Calculated properties

copper aluminum gallium sulfide (Cu₄AlGaS₆) [Cm] by DFT-PBEsol -> volume 17.8 Å3/atom
calcium scandium oxide (CaSc₂O₄) [Fd3̄m] by rigid-ion Morse (force field) -> bulk modulus B 150 GPa
Ga6AsP2Sb3 [C2/m], on the lattice of In6AsP2Sb3 by DFT-HSE06 -> theoretical energy gap 0.00 eV
lithium titanium oxide (Li₂TiO₃) [Imm2] by optB88-vdW -> enthalpy of formation -3.06 eV/atom [experimental value: Li2TiO3 (A): formation enthalpy = -1670.7 kJ/mol (298 K)]
Pb₂SnS₂Te [P3̄m1], +2.4% [0001] uniaxial strain, lateral dimensions fixed by PET-OMAD-S (machine-learned potential) -> energy difference ΔE with respect to the unstrained lattice 3.289 meV per atom, axial stress under uniaxial loading (tensile positive) 1.594 GPa
CMo2 [P-3m1], +1.5% biaxial strain in the (10-10) plane, other dimensions held by DFT-HSE06 (remark: without LO-TO splitting) -> maximum zone-center phonon frequency (no LO-TO splitting) 620 cm⁻¹
Nb-Ir-Cu compound NbIrCu₄ [F4̄3m] by DFT-r2SCAN -> enthalpy of formation -0.16 eV/atom
Ti-Rh-Al compound TiRh₂Al [P4/mmm] by DFT-r2SCAN -> enthalpy of formation -1.00 eV/atom
iridium nickel gallium boride (IrNi₂GaB) [P4/mmm] by vdW-DF-C09 -> density of electronic states g(E) within roughly 0.2 eV on either side of the Fermi level 0.535 states/eV per atom
barium lutetium arsenide (BaLu₂As₂) [I4/mmm], at the lattice parameters of BaSc₂As₂ by DFT-r2SCAN -> density of electronic states g(E) within roughly 0.2 eV on either side of the Fermi level 0.760 states/eV per atom, isotropically averaged Drude plasma energy 3.273 eV, in-plane Drude plasma frequency 3.007 eV, Drude ħω_p (c-axis component) 3.749 eV, mean ρ0 × λ over crystal directions 18.59 10⁻¹⁶ Ω m², basal-plane ρλ 18.72 10⁻¹⁶ Ω m²
zirconium niobium titanium nitride (ZrNbTi₂N₄) [Pmm2] by TM (remark: doubtful: it includes the strain energy of another functional's geometry) -> enthalpy of formation -1.62 eV/atom
Ga₂AsSb [P4̄m2], (001) in-plane biaxial strain of +0.75% by DFT-r2SCAN (remark: without LO-TO splitting) -> maximum zone-center phonon frequency (no LO-TO splitting) 253 cm⁻¹
L12 VRh₃, +0.75% uniaxial strain parallel to [111] by MACE-MPA-0 (machine-learned potential) (remark: without LO-TO splitting) -> maximum zone-center phonon frequency (no LO-TO splitting) 203 cm⁻¹
Na₃AsS₄ [Pmn2₁] by DFT (LDA) (remark: doubtful: it includes the strain energy of another functional's geometry) -> enthalpy of formation -0.76 eV/atom
Mg2TeH2 [I4/mmm] by DFT-r2SCAN -> volume 14.7 Å3/atom
titanium silver germanide (Ti₆AgGe) [P6̄m2] by HISS (remark: doubtful: the average over energy may be far from the value at the Fermi level itself, and can even change the other way) -> density of electronic states g(E) within roughly 0.2 eV on either side of the Fermi level 0.637 states/eV per atom
La₂CF₂ [P3̄m1] by DFT-PBEsol -> enthalpy of formation -2.28 eV/atom
SrCaAg₂Au₂Si₄ [C222] by MACE-MPA-0 (machine-learned potential) (remark: without LO-TO splitting) -> maximum zone-center phonon frequency (no LO-TO splitting) 398 cm⁻¹
Al6WO12 [R-3] by HSE06+BSE -> Eb (lowest direct exciton) 1.409 eV, spectral position of the lowest-energy bright exciton 4.000 eV, refractive index at 589 nm including excitonic effects 2.123
Ba₂CaB₂Se₆ [C2/m] by DFT-r2SCAN -> enthalpy of formation -1.37 eV/atom
Pd-Au compound Pd₃Au [I4/mmm], under 2 GPa by HISS (remark: doubtful: it relaxed to a cell whose proportions differ from the given one's by over 8%) -> softest optical mode frequency at q = 0 (negative if unstable) 120.8 cm⁻¹
Cs₃Sc₂AlSb₃H₃ [R3] by DFT (LDA) -> enthalpy of formation -0.48 eV/atom
lanthanum lutetium sulfide (La₃LuS₄) [Cmmm] by DFT-r2SCAN -> density of electronic states g(E) within roughly 0.2 eV on either side of the Fermi level 0.487 states/eV per atom
cubic BaOsO₃, under 4 GPa by r2SCAN+SOC -> volume 12.8 Å3/atom
Ag₂ZnGeTe₂Se₂ [P1] by DFT-r2SCAN -> crystal density 5.775 g/cm^3, average nearest-neighbor distance 2.525 Å, cell parameter a 6.177 Å, unit cell dimension b 6.182 Å, c-axis length 7.149 Å, mean distance between the silver site and the 4 closest atoms 2.723 Å
VSiC2 [Pmn21], on the lattice of WSiC2 by LAK -> density of electronic states g(E) within roughly 0.2 eV on either side of the Fermi level 0.395 states/eV per atom, spin polarization near the Fermi level 92.53 %, largest local spin magnetic moment μ_spin 1.010 μ_B
indium gallium zinc oxide (InGaZnO₄) [R3m], +0.75% uniaxial strain parallel to [11̄00] by TASK -> theoretical minimum vertical band gap 2.680 eV [experimental value: unstrained InGaZnO4 (R-3m): band gap = 3.5 eV (single crystal)]
Sr-Li-Pt-Pb compound SrLi₂PtPb [I4mm] by DFT-PBEsol (remark: without LO-TO splitting) -> maximum zone-center phonon frequency (no LO-TO splitting) 359 cm⁻¹
barium copper sulfide (BaCu₂S₂) [I4₁/amd] by DFT-r2SCAN -> volume 25.0 Å3/atom [experimental value: BaCu2S2 (Pnma): volume = 19.67 Å³/atom (diffraction)]
Se4O9 [R-3], -1% biaxial strain in the (0001) plane by HSE06+D3(BJ) -> volume 12.0 Å3/atom
TlNbO4 [P2/c] by r2SCAN+D3(BJ) -> softest optical mode frequency at q = 0 (negative if unstable) 85.11 cm⁻¹, orientationally averaged electronic relative permittivity εr,∞ 5.820, static refractive index n(0) averaged over directions 2.412
titanium molybdenum tantalum silicide (TiMo₂TaSi₄) [Pmm2], +3% uniaxial strain parallel to [010] by PET-OMAD-S (machine-learned potential) -> volume 14.7 Å3/atom